DFT results

NiCu (space group P6̄m2) by PBE -> mean atomic volume 12 Å3/atom
HfZr3O8 (space group P-42m) by r2SCAN -> mean atomic volume 11 Å3/atom
Co₂NiCu₂Al₅ (space group P4mm), -1.5% biaxial strain in the (001) plane by SevenNet-l3i5 (machine-learned potential) -> mean atomic volume 13 Å3/atom
Cd₃SSeTe (space group P3m1), -1.5% biaxial strain in the (0001) plane by SCAN -> mean atomic volume 29 Å3/atom
RuAsP (space group Pmn2₁), -1.5% uniaxial strain along [001] by PET-MAD-S 1.6+D3(BJ) (machine-learned potential) -> mean atomic volume 15 Å3/atom
CuAl (space group P6̄m2), -1.5% uniaxial strain along [0001] by PBE -> mean atomic volume 14 Å3/atom [measured: unstrained CuAl (C2/m): volume 14.03 Å³/atom (diffraction)]
AlB₂N₃ (space group P6₃/mcm) by LDA -> mean atomic volume 11 Å3/atom
ZrVW (space group Imma), -0.5% biaxial strain in the (001) plane by PET-MAD-S 1.6 (machine-learned potential) -> mean atomic volume 18 Å3/atom
BeCd₄Se₂Te₃ (space group Cm), +2% uniaxial strain along [001] by revTPSS -> mean atomic volume 30 Å3/atom
copper(II) sulfide (space group P4₂/mmc) by PBEsol -> mean atomic volume 17 Å3/atom [measured: CuS (P63/mmc): volume 16.97 Å³/atom (diffraction)]
Sb₂Se₂Te (space group R3̄m), +1% biaxial strain in the (0001) plane by PBE+D3(BJ) -> mean atomic volume 28 Å3/atom [measured: unstrained Sb2Se2Te (R3m): volume 28.79 Å³/atom (diffraction)]
Ga₃As₂Sb (space group P3m1) by PBE -> mean atomic volume 26 Å3/atom